Calculated properties

According to r²SCAN, KAg2SbS4 (I-42m) has a volume of 25.4 Å³/atom. When it is measured, the volume is 25.01 Å³/atom (diffraction).

According to r²SCAN, K4BaBi2 (Pmm2, No. 25) has a volume of 44.3 Å³/atom.

At the r²SCAN level, CsZnCl3 (Immm, No. 71) shows a volume of 32.3 Å³/atom.

According to r²SCAN, γ0-Li2MgSiO4 has a volume of 10.4 Å³/atom. When it is measured, the volume is 10.51 Å³/atom (diffraction).

According to r²SCAN, MgBeSi (P4/nmm, No. 129) has a volume of 14.9 Å³/atom.

According to r2SCAN+rVV10, Ba2SrTeO6 (R-3, No. 148) has a volume of 15.7 Å³/atom.

According to r²SCAN, CsKO (P4/nmm, No. 129) has a volume of 24.4 Å³/atom.

According to GGA-PBEsol, Ca3SbH(BH4)2 (P21) has a volume of 12.2 Å³/atom.

According to HSE, Ag2GeS3 (Cmc21, No. 36) has a volume of 22.7 Å³/atom. Measurements on it find a volume of 22.06 Å³/atom (diffraction).

According to GGA-PBEsol, Sc2PtAu (P4/mmm, No. 123) has a volume of 18.1 Å³/atom.

According to r²SCAN, high-pressure δ-V2O5 has a volume of 10.2 Å³/atom. Experiment gives V2O5 (Pmmn) a volume of 12.91 Å³/atom (diffraction).

At the r2SCAN+rVV10 level, Ba2Sb2HF (Pm, No. 6) shows a volume of 29.2 Å³/atom.